Calculated properties

PuCoC₂ in Amm2 was studied in PBEsol, where its net spin moment equals 1.19 μB/atom.

Within HISS, La₃Cr₂N₆ in I4/mmm (remark: doubtful) is found to have a largest local magnetic moment (spin contribution) of 1.749 Bohr magnetons.

YZn₂Sn₂ in Cmcm was studied in PBEsol, where its E_f equals -0.42 eV per atom.

The (0 1 0) facet of Ti₂NbMo₃ in Amm2 (film thickness 8.7 Å) was studied in PBEsol, where its work function Φ equals 4.43 eV.

Mg incorporated on the Bi sublattice (Mg_Bi) in Ba₂BiTaO₆ in C2/m (1/4 substitution) was studied in HSE06, where its calculated max. energy gap near E_F equals 3.411 eV and its calculated energy gap between occupied and unoccupied states equals 0.000 eV. Experiment gives Ba2BiTaO6 (R-3) a band gap of 3.2 eV (film, 40 nm, optical absorption).

Within HISS, the (1 1 0) facet of FeCoNi₄ in Pmm2 (film thickness 6.0 Å) (remark: doubtful: it includes the strain energy of another functional's geometry) is found to have an E_surf of 1.39 J m-2.

Within r2SCAN, Hf incorporated on the Sc sublattice (Hf_Sc) in ScRhPt₂ in P4/mmm (1/8 substitution) is found to have a density of states N(E) averaged over approximately E_F ± 0.4 eV of 0.739 states/eV per atom.

Within LDA, Si₁₁C in P3m1 is found to have a density of states N(E) averaged over approximately E_F ± 0.4 eV of 0.079 states/eV per atom.

Within r2SCAN+D3(BJ)+SOC, the (001) surface of IrRh8 in I4/mmm (3.8 Å film) (remark: doubtful: it includes the strain energy of another functional's geometry) is found to have an E_surf of 3.13 J m-2.

Within HSE06, the (1 0 0) facet of VHfTaC₃ in I4mm (film thickness 7.8 Å) is found to have a work function Φ of 3.77 eV.

The (110) surface of NbRh4Al5 in P4/mmm (8.3 Å film) was studied in HISS, where its density of states N(E) averaged over approximately E_F ± 0.2 eV equals 0.368 states/eV per atom.

Within r2SCAN, Mn₅NiS₈ in I4̄m2 is found to have a density of states N(E) averaged over approximately E_F ± 0.4 eV of 0.536 states/eV per atom, a spin polarisation in the vicinity of the Fermi level of 34.65 % and a largest local magnetic moment (spin contribution) of 3.702 Bohr magnetons.

The (11-20) surface of Mo2Ru5 in R-3m (4.0 Å film) was studied in PET-OMat-S (machine-learned potential), where its E_surf equals 2.55 J m-2.

Within rev-vdW-DF2, the (1 0 0) facet of SrZn₂Ge₂ in P4/nmm (film thickness 4.3 Å) is found to have a calculated band-gap energy of 0.00 eV. When bulk SrZn2Ge2 (I4/mmm) is measured, the band gap is 0 eV (metallic, no gap).

A neutral Ag antisite on the In site (Ag_In) in Pd₂Au₃AgIn₃ in P6̄2m (vs. pure elements, 27 atoms/cell) was studied in r2SCAN, where its ΔE_f equals 0.17 eV.

Within r2SCAN+SOC, Ag6Zn6Sn in C2/m is found to have a density of states N(E) averaged over approximately E_F ± 0.4 eV of 0.254 states/eV per atom.

The (1 1 0) facet of CrRu₂Zn in P4/mmm (film thickness 6.1 Å) was studied in HSE06 (remark: doubtful: it includes the strain energy of another functional's geometry), where its E_surf equals 2.70 J m-2.

LaNiRuGe₂ in I4̄m2 was studied in r2SCAN+rVV10, where its cell volume per atom equals 17.9 Å^3/atom.

Within HSE06, the (1 1 0) facet of Mg₄Au₃Ga in P4/mmm (film thickness 4.6 Å) is found to have a calculated band-gap energy of 0.00 eV.

The (111) surface of Hf6Al2N in Fm-3m (15.0 Å film) was studied in PET-OMat-S (machine-learned potential), where its E_surf equals 1.62 J m-2.

Ir₃Rh in P6₃/mmc was studied in LDA, where its density of states N(E) averaged over approximately E_F ± 0.4 eV equals 1.179 states/eV per atom.

Within SCAN+rVV10, Pb incorporated on the Al sublattice (Pb_Al) (4-fold site) in CaPtAl₄ in P2₁/m (1/16 substitution) is found to have a density of states N(E) averaged over approximately E_F ± 0.4 eV of 0.295 states/eV per atom.

A neutral Al vacancy defect (Vac_Al) (site 2 of 4) in GaAl₂N₂P in P1 (vs. pure elements, 24 atoms/cell) was studied in r2SCAN, where its ΔE_f equals 3.75 eV.

Cu incorporated on the Zn sublattice (Cu_Zn) (4-fold site) in LaZn₃N₃ in P6₃/mmc (1/18 substitution) was studied in r2SCAN, where its lattice parameter a equals 3.489 angstrom, its unit-cell parameter c equals 17.62 angstrom, its average distance from the dopant site to its 4 nearest neighbors equals 2.166 angstrom and its volume change per atom equals -0.568 %.